compound  space group  lab value  functional  dω/dP of the highest-frequency phonon [cm-1/GPa]  −∂ln ν/∂ln V for the topmost phonon mode  lowest mode gamma of vibrations at 50 cm-1 or higher  bulk modulus of elasticity [GPa]
ilmenite-type LiNbO3  R-3  LiNbO3 (R3c): bulk modulus 112 GPa  DFT (r2SCAN)  2.4  0.25  0.25  84
orthorhombic V2O3  Iba2  V2O3 (karelianite, R-3c): bulk modulus 171 GPa (isothermal, pressure derivative assumed 4, high-pressure XRD)  r2SCAN+U  4.0  1.26  -1.3  213
olivine-type Ca2SiS4  -  -  DFT (r2SCAN)  7.3  0.61  -1.4  45
Mo5B2P  I4/mcm  -  DFT (r2SCAN)  3.1  1.48  0.9  289
tetragonal PrCr2Si2C  P4/mmm  -  DFT (r2SCAN)  6.0  1.50  0.66  143
L12 Cu3Au  -  bulk modulus 152 GPa  DFT (r2SCAN)  3.5  2.59  2.3  161
monoclinic CaCoSi2O6  C2/c  -  r2SCAN+U  5.4  0.58  0.13  114
hexagonal Ta2S3  P6_322  -  DFT (r2SCAN)  4.3  1.20  0.33  116
tetragonal Al2TeSe2  I4_1md  -  r2SCAN+rVV10  6.8  0.44  -1.3  28
tetragonal BaMoO4  -  bulk modulus 56 GPa (scheelite, high-pressure synchrotron powder X-ray diffraction)  DFT (r2SCAN)  3.8  0.26  -0.38  63
zincblende ZnSe  F-43m  bulk modulus 62.4 GPa (zincblende)  DFT (r2SCAN)  5.5  1.75  1.75  65
Th3P4-type La3Se4  -  -  r2SCAN+rVV10  3.5  1.50  0.5  71